First-principles data

ScKO2 (space group R-3m, rhombohedral); r2SCAN meta-GGA; calculated electronic band gap: 4.18 eV
BiAgOSe (space group P4/nmm, tetragonal); r2SCAN meta-GGA; calculated electronic band gap: 0.75 eV [experiment: band gap = 0.95 eV (powder, diffuse reflectance)]
CoCu2SiO5 (space group C2/m, monoclinic); r2SCAN+U; calculated electronic band gap: 1.07 eV
La4MnOSe6 (space group P63mc); r2SCAN meta-GGA; calculated electronic band gap: 1.94 eV
BaCr2P4O14 (space group P-1, triclinic); r2SCAN+U; calculated electronic band gap: 3.58 eV
PtIn2 (space group Fm-3m); r2SCAN meta-GGA; calculated electronic band gap: 0.00 eV
SrYCuSe2S (space group Cmcm); r2SCAN meta-GGA; calculated electronic band gap: 1.36 eV
Ba3Si4P6 (space group P2_1/m, monoclinic); r2SCAN meta-GGA; calculated electronic band gap: 0.69 eV
LaF3 (space group P-3c1); r2SCAN meta-GGA; calculated electronic band gap: 7.06 eV [experiment: band gap = 10.0 eV (approximate value)]
Na3NpO6H2 (space group Fdd2, orthorhombic); r2SCAN meta-GGA; calculated electronic band gap: 1.72 eV
RhLuO3 (space group Pnma, orthorhombic); r2SCAN meta-GGA; calculated electronic band gap: 1.37 eV [experiment: band gap = 2.2 eV]
Eu2HoTaO6 (space group P21/c); r2SCAN meta-GGA (remark: 4f levels left out); calculated electronic band gap: 0.58 eV
Al2Mg2Se3S2 (space group P-3m1, trigonal); r2SCAN+rVV10; calculated electronic band gap: 2.03 eV
NdCsTe2 (space group R-3m, rhombohedral); r2SCAN+rVV10 (remark: 4f levels left out); calculated electronic band gap: 1.50 eV
B8 aluminum phosphide; r2SCAN meta-GGA; calculated electronic band gap: 0.00 eV [experiment: AlP (F-43m): band gap = 2.45 eV (300 K, indirect)]
Rb5NpO5 (space group C2/m); r2SCAN+rVV10; calculated electronic band gap: 0.11 eV
CdPt3O6 (space group Cmmm); r2SCAN meta-GGA; calculated electronic band gap: 0.43 eV
SnMgCu2Te4 (space group I-4, tetragonal); r2SCAN+rVV10; calculated electronic band gap: 0.21 eV